Computed values

Compound; Space group; Case; Functional; Volume [Å^3/atom]; measured
Bi2GeO5; Cmc21; +1.5% biaxial strain in the (100) plane; DFT (PBEsol); 14.7; unstrained Bi2GeO5 (Cmc21): volume 14.46 Å³/atom (diffraction)
chalcopyrite CdGeAs2; I-42d; -; r2SCAN meta-GGA; 25.3; -